{"formula": "Ta3B2", "sg": "P4/mbm, tetragonal", "case": "Ca atom occupying a Ta lattice site (12-fold site), substitution level 1/18", "xc": "PBEsol", "electronic density of states near the Fermi level (within about 0.4 eV) [states/eV per atom]": 0.356}
{"formula": "TaW2VS8", "sg": "P3m1, trigonal", "case": "neutral vanadium interstitial, 36-atom supercell", "xc": "r²SCAN+D3(BJ)", "electronic density of states near the Fermi level (within about 0.4 eV) [states/eV per atom]": 0.392, "degree of spin polarisation around E_F [%]": -2.04, "cell spin magnetic moment [μB]": 7.934, "largest local spin magnetic moment μ_spin [μB]": 2.774}
{"formula": "AlVAc2O6", "sg": "Fm-3m, cubic", "case": "Cd atom occupying an Al lattice site, substitution level 1/4", "xc": "PBEsol", "electronic density of states near the Fermi level (within about 0.4 eV) [states/eV per atom]": 0.308, "degree of spin polarisation around E_F [%]": 99.89, "cell spin magnetic moment [μB]": 7, "largest local spin magnetic moment μ_spin [μB]": 1.623}
{"formula": "RuC2", "sg": "Pmmn, orthorhombic", "xc": "PBEsol", "electronic density of states near the Fermi level (within about 0.4 eV) [states/eV per atom]": 0.510, "shear modulus (VRH average) [GPa]": 105.5, "VRH Young's modulus [GPa]": 270.9, "VRH Poisson's ratio": 0.284, "aggregate compressional wave velocity V_P [km/s]": 6.827, "polycrystalline shear wave velocity [km/s]": 3.747}
{"formula": "L12 Ni3Pt", "case": "Si atom occupying a Ni lattice site, substitution level 1/24", "xc": "r²SCAN", "electronic density of states near the Fermi level (within about 0.4 eV) [states/eV per atom]": 1.091, "degree of spin polarisation around E_F [%]": -69.98, "largest local spin magnetic moment μ_spin [μB]": 0.920}
{"formula": "Co3Si", "sg": "P63/mmc", "case": "Ta substituting for Co, 1 in 18", "xc": "r²SCAN", "electronic density of states near the Fermi level (within about 0.4 eV) [states/eV per atom]": 1.004}
{"formula": "Al8Ir2Mo", "sg": "Immm, orthorhombic", "case": "neutral Al-on-Ir antisite defect, 44-atom supercell", "xc": "HSE06", "electronic density of states near the Fermi level (within about 0.4 eV) [states/eV per atom]": 0.237}
{"formula": "G-phase Al12Mn", "xc": "WC", "electronic density of states near the Fermi level (within about 0.4 eV) [states/eV per atom]": 0.309}
{"formula": "Zn9Ca2Sr", "sg": "C2/m, monoclinic", "case": "Mg atom occupying a Zn lattice site (site 3 of 3), substitution level 1/27", "xc": "BLYP", "electronic density of states near the Fermi level (within about 0.4 eV) [states/eV per atom]": 0.438}
{"formula": "La3Sb", "sg": "Pm-3m, cubic", "case": "Si atom occupying a Sb lattice site, substitution level 1/8", "xc": "HSE06", "electronic density of states near the Fermi level (within about 0.4 eV) [states/eV per atom]": 0.956}
{"formula": "HfCoIn5", "sg": "P4/mmm", "case": "neutral In vacancy (11-fold site), 28-atom cell", "xc": "r²SCAN-L", "electronic density of states near the Fermi level (within about 0.4 eV) [states/eV per atom]": 0.452}
{"formula": "Rb8Pt2As3P", "sg": "Cm", "xc": "r²SCAN", "electronic density of states near the Fermi level (within about 0.4 eV) [states/eV per atom]": 0.698, "alloy formation enthalpy from the R-3m parent compounds Rb4PtAs2 and Rb4PtP2 [meV/atom]": -0.203}
{"formula": "IrLi5O4", "sg": "C2/m, monoclinic", "xc": "BLYP", "electronic density of states near the Fermi level (within about 0.4 eV) [states/eV per atom]": 0.349, "degree of spin polarisation around E_F [%]": -78.24, "largest local spin magnetic moment μ_spin [μB]": 1.237}
{"formula": "Zr2AuGe2", "sg": "P4/mbm", "case": "Ti substituting for Zr, 1 in 12", "xc": "optB88-vdW", "electronic density of states near the Fermi level (within about 0.4 eV) [states/eV per atom]": 0.450}
{"formula": "NiAg7", "sg": "Fmmm", "xc": "PBEsol", "electronic density of states near the Fermi level (within about 0.4 eV) [states/eV per atom]": 0.445}
{"formula": "Ge5Te6", "sg": "C2/m, monoclinic", "case": "neutral vacancy on the Ge sublattice (site 1 of 3), 33-atom supercell", "xc": "HISS", "electronic density of states near the Fermi level (within about 0.4 eV) [states/eV per atom]": 0.452}
{"formula": "hexagonal tungsten carbide", "case": "Fe atom occupying a W lattice site, substitution level 1/18", "xc": "r²SCAN+rVV10", "remark": "doubtful: the average over energy may be far from the value at the Fermi level itself, and can even change the other way", "electronic density of states near the Fermi level (within about 0.4 eV) [states/eV per atom]": 0.151}
{"formula": "ZnIr2Hf", "sg": "Fm-3m, cubic", "case": "Ga atom occupying a Zn lattice site, substitution level 1/8", "xc": "r²SCAN+SOC", "remark": "doubtful", "electronic density of states near the Fermi level (within about 0.4 eV) [states/eV per atom]": 0.369}
{"formula": "Rh4Ni3PtGe4", "sg": "P-43m", "xc": "r²SCAN", "electronic density of states near the Fermi level (within about 0.4 eV) [states/eV per atom]": 0.439, "shear modulus (VRH average) [GPa]": 58.35, "VRH Young's modulus [GPa]": 158.7, "alloy formation enthalpy from the F-43m parent compounds RhPtGe and RhNiGe [meV/atom]": 11.30, "VRH Poisson's ratio": 0.360, "aggregate compressional wave velocity V_P [km/s]": 5.145}
{"formula": "NbLa6O12", "sg": "R-3, rhombohedral", "xc": "r²SCAN", "electronic density of states near the Fermi level (within about 0.4 eV) [states/eV per atom]": 0.863}
{"formula": "CuSn3O4", "case": "F atom occupying an O lattice site (next to 4 Sn) in a sheet, substitution level 1/16", "xc": "HISS", "electronic density of states near the Fermi level (within about 0.4 eV) [states/eV per atom]": 0.102}
{"formula": "Cr5V", "sg": "Cmmm, orthorhombic", "case": "neutral vacancy on the Cr sublattice (next to 4 Cr and 4 V), 24-atom supercell", "xc": "HSE06", "electronic density of states near the Fermi level (within about 0.4 eV) [states/eV per atom]": 0.479}
{"formula": "Sr4GaSi3", "sg": "Pmm2", "case": "As substituting for Si (site 1 of 3), 1 in 12", "xc": "PBEsol", "electronic density of states near the Fermi level (within about 0.4 eV) [states/eV per atom]": 0.469}
{"formula": "RhTi2Si2", "sg": "P4/mbm, tetragonal", "case": "neutral vacancy on the Rh sublattice, 30-atom supercell", "xc": "r²SCAN", "electronic density of states near the Fermi level (within about 0.4 eV) [states/eV per atom]": 0.566}
{"formula": "Nb4NiInC2", "sg": "P-6m2", "xc": "r²SCAN", "electronic density of states near the Fermi level (within about 0.4 eV) [states/eV per atom]": 0.476}
{"formula": "Ti2Hf3Ge3", "sg": "P6_3/mcm, hexagonal", "case": "neutral Ge interstitial, 32-atom supercell", "xc": "PBEsol", "electronic density of states near the Fermi level (within about 0.4 eV) [states/eV per atom]": 0.533}
{"formula": "Zr6AuSn", "sg": "Pm-3", "case": "neutral Sn-on-Au antisite, 32-atom cell", "xc": "vdW-DF-C09", "electronic density of states near the Fermi level (within about 0.4 eV) [states/eV per atom]": 0.966}
{"formula": "MnSn2", "sg": "I4/mcm", "xc": "PBEsol", "electronic density of states near the Fermi level (within about 0.4 eV) [states/eV per atom]": 0.635, "degree of spin polarisation around E_F [%]": -28.08, "largest local spin magnetic moment μ_spin [μB]": 2.192, "experiment": "ordered moment = 2.33 μB (for Mn, neutron diffraction)"}
{"formula": "Ag7Pt5", "sg": "Pm, monoclinic", "case": "neutral Pt-on-Ag antisite defect (site 3 of 7), 36-atom supercell", "xc": "HSE06", "electronic density of states near the Fermi level (within about 0.4 eV) [states/eV per atom]": 0.353}
{"formula": "CoCN2 (cobalt carbodiimide)", "sg": "P6_3/mmc, hexagonal", "case": "neutral vacancy on the C sublattice, 32-atom supercell", "xc": "HSE06", "electronic density of states near the Fermi level (within about 0.4 eV) [states/eV per atom]": 0.203}
{"formula": "GaFeMo", "sg": "P-62m, hexagonal", "case": "neutral vacancy on the Mo sublattice, 27-atom supercell", "xc": "r²SCAN", "electronic density of states near the Fermi level (within about 0.4 eV) [states/eV per atom]": 0.663, "degree of spin polarisation around E_F [%]": -8.97, "cell spin magnetic moment [μB]": 14.17, "largest local spin magnetic moment μ_spin [μB]": 2.365}
{"formula": "AlB2-type yttrium diboride", "sg": "P6/mmm, hexagonal", "case": "Pt atom occupying an Y lattice site, substitution level 1/18", "xc": "TM", "electronic density of states near the Fermi level (within about 0.4 eV) [states/eV per atom]": 0.312}